First-principles data

LDA run on tetragonal O2Ru (space group P4_2/mnm) finished: V/N = 10.1 Å^3/atom [expt.: volume = 10.46 Å³/atom (diffraction)]
PET-OMat-S (machine-learned potential) run on orthorhombic BaCuEr2O5 (space group Immm) finished: V/N = 13.8 Å^3/atom [expt.: BaCuEr2O5 (Pnma): volume = 13.40 Å³/atom (diffraction)]
GGA-PBEsol run on KSeO2F (space group P21/m) finished: E_form = -1.58 eV atom⁻¹
r²SCAN run on hexagonal Mg3S2Te (space group P6_3mc) finished: electron effective mass m* = 0.27 m₀
rev-vdW-DF2 run on trigonal Hf2Se3Te3Zr (space group P3m1) finished: E_form = -1.10 eV atom⁻¹
LDA run on WRh2Al (space group P4/mmm) finished: V/N = 13.5 Å^3/atom
HSE run on rhombohedral FeNi2O6Rh (space group R3), R3-type order, 50% pairs of dissimilar atoms (remark: doubtful) finished: largest on-site spin moment = 4.201 μ_B
GGA-PBEsol run on monoclinic Cl4CsK2Tl (space group P2/m), +1% biaxial strain parallel to (010) finished: V/N = 33.6 Å^3/atom
r²SCAN run on rhombohedral AgCl6Cu (space group R-3), 4.5 GPa finished: V/N = 19.8 Å^3/atom
HSE run on trigonal C2Sc3 (space group P-3m1) finished: bulk modulus B_0 = 74 GPa
r²SCAN run on tetragonal BaCuMg (space group P4/nmm), +2% biaxial strain parallel to (001) finished: density of electronic states g(E) within roughly 0.2 eV on either side of the Fermi level = 0.759 states/eV per atom, mean in-plane normal stress in the tension-positive convention = 0.399 GPa
GGA-PBEsol run on orthorhombic CsIr2Rb3Sb4 (space group Amm2) finished: V/N = 37.8 Å^3/atom
MACE-MPA-0 (machine-learned potential) run on monoclinic MgO12V5 (space group C2), uniaxial [100] strain of +1% finished: V/N = 14.4 Å^3/atom
rev-vdW-DF2 run on trigonal Al2Mg2Se5 (space group P-3m1), 2 GPa finished: hole effective mass (harmonic mean over directions) = 0.593 m₀
HSE run on orthorhombic O6Pt3Tc (space group Cmmm), -3% biaxial strain parallel to (010) finished: computed E_gap = 0.00 eV
GGA-PBEsol run on monoclinic Al4BGaP6 (space group Cm), uniaxial [010] strain of +2% finished: electron effective mass m* = 0.39 m₀